First-principles data

aluminium nitride [#194] by DFT (LDA) (remark: without LO-TO splitting) -> highest optical phonon frequency at Γ 796 cm^-1; vs expt.: AlN (F-43m): highest zone-centre phonon 646 cm⁻¹ (film, infrared spectroscopic ellipsometry)
B2 TiRu [Pm-3m] by DFT-PBEsol -> C44 94.10 GPa
Ag3PbP7 [P21/m] by DFT-r2SCAN -> direction-averaged hole mass mh (harmonic mean) 0.575 mₑ
yttrium scandium gallium nitride YSc₄GaN₆ [#99], at p = 3 GPa by DFT-HSE06 -> calculated minimum direct band gap 0.967 eV
iron monosilicide [#194], relaxed from the NiAs structure type by TPSS (remark: doubtful: it includes the strain energy of another functional's geometry) -> relative total energy (P213 phase taken as zero) 173.8 meV atom⁻¹
yttrium scandium gallium nitride YScGaN₃ [#156] by DFT-r2SCAN -> direction-averaged hole mass mh (harmonic mean) 0.680 mₑ
elemental silicon [#194] by DFT-PBE (remark: doubtful) -> average vF 14.28 10⁵ m/s
VReS4, sheet, -2% biaxial strain in its plane by BLYP -> E_vac − E_VBM 5.43 eV
β-GaSe [P63/mmc], started as P63/mmc by DFT (LDA) -> relative total energy (R3m phase taken as zero) 0.71 meV atom⁻¹
Pt₂LaZn intermetallic [#123] by PW91 -> softest optical mode frequency at q = 0 (negative if unstable) 58.66 cm^-1
B20 PtAl [P213] by DFT-PBEsol -> density of electronic states g(E) within roughly 0.2 eV on either side of the Fermi level 0.210 states/eV per atom, Hill-averaged shear modulus GH 81.07 GPa, Young's modulus E in the Hill approximation 214.7 GPa, C11 319.7 GPa, C12 145.7 GPa, C44 77.35 GPa
akimotoite (MgSiO3) [R-3] by DFT-PBE -> total (electronic + ionic) dielectric constant 10.0; vs expt.: MgSiO3 (phase not stated): static permittivity 6 (ceramic, at 1 MHz)
CdZnSeTe [P3m1], +0.8% uniaxial strain along [11-20] by Stillinger-Weber (force field) -> ΔE vs. the undeformed cell 0.337 meV atom⁻¹, uniaxial stress σ (positive in tension) 0.491 GPa
SeMoO₆ [#38] by rev-vdW-DF2 -> theoretical density 4.332 g/cc, ⟨dNN⟩ 1.782 Å, a-axis length 3.675 Å, lattice parameter b 3.679 Å, cell parameter along the c axis 15.36 Å, average nearest-neighbor distance at the 5-coordinate Se site 1.883 Å
MnFe₂Pd₄Pt₅ intermetallic [#25], [010] axis strained uniaxially by +2% by revPBE -> density of electronic states g(E) within roughly 0.4 eV on either side of the Fermi level 0.861 states/eV per atom, near-EF spin polarization -21.46 %, maximum spin magnetic moment on a single atom 3.790 Bohr magnetons
B2 AuTi [Pm-3m] by MS2 -> density of electronic states g(E) within roughly 0.2 eV on either side of the Fermi level 0.747 states/eV per atom, average vF 3.571 10⁵ m/s, near-EF spin polarization 13.40 %, maximum spin magnetic moment on a single atom 0.657 Bohr magnetons; vs expt.: AuTi (orthorhombic Pmma): ordered moment 0.15 μB (for Ti, neutron diffraction)
PdAuSn₈ intermetallic [#21], +1.5% biaxial strain parallel to (001) by WC (remark: doubtful) -> density of electronic states g(E) within roughly 0.2 eV on either side of the Fermi level 0.433 states/eV per atom
hafnium tantalum nitride HfTa₅N₆ [#187] by DFT-r2SCAN -> V/N 10.8 Å3/atom
ScGaAlN3 [I4mm], -2% biaxial strain in the (001) plane by DFT-PBEsol -> direction-averaged hole mass mh (harmonic mean) 0.277 mₑ, ΔE vs. the undeformed cell 9.758 meV atom⁻¹, half-trace of the in-plane stress tensor (compression negative) -8.159 GPa
palladium ditelluride, 2D sheet, both in-plane lattice constants changed by +2% by DFT-r2SCAN -> electron affinity χ 4.05 eV
MnFe₂PdNi₂ intermetallic [#8] by SevenNet-l3i5 (machine-learned potential) -> bulk modulus B0 142 GPa
magnesium zinc oxide MgZnO₂ [#156], -1.5% biaxial strain parallel to (0001) by PET-OMAD-S (machine-learned potential) -> V/N 11.7 Å3/atom
Y₅Si₃B [#193] by DFT-PBE -> calculated E_gap 0.00 eV
Na₄AgAlSn₂ intermetallic [#12] by DFT-PBEsol -> a-axis length 7.847 Å, lattice parameter b 9.551 Å, cell parameter along the c axis 5.557 Å, theoretical density 3.705 g/cc, ⟨dNN⟩ 2.962 Å, cell angle beta (conventional cell) 92.17 deg
barium zirconium niobium oxide Ba₃ZrNb₂O₉ [#123] by MACE-MPA-0 (machine-learned potential) -> bulk modulus B0 154 GPa
strontium nitride chloride [#166] by CHGNet 0.3.0+D3(BJ) (machine-learned potential) -> V/N 22.5 Å3/atom; vs expt.: volume 22.81 Å³/atom (diffraction)
cesium potassium cadmium selenide CsKCdSe₂ [#115] by DFT-r2SCAN -> θD from elastic constants 144.0 K
MoW intermetallic [#65], same cell size and shape as TiW by DFT-PBE (remark: without LO-TO splitting) -> highest optical phonon frequency at Γ 235 cm^-1
indium gallium arsenide In₅GaAs₆ [#8], +3.6% biaxial strain parallel to (001) by MACE-MPA-0 (machine-learned potential) -> V/N 30.2 Å3/atom
anatase HfO2 [I41/amd] by DFT (LDA) -> calculated E_gap 4.31 eV; vs expt.: HfO2 (phase not stated): band gap 5.6 eV
GeSi₃ [#115] by revTPSS -> bulk modulus B0 88 GPa
Pd₂Co₂SiGe [#187] by DFT-PBEsol (remark: not the ground state) -> density of electronic states g(E) within roughly 0.2 eV on either side of the Fermi level 0.733 states/eV per atom, near-EF spin polarization -23.36 %, maximum spin magnetic moment on a single atom 0.568 Bohr magnetons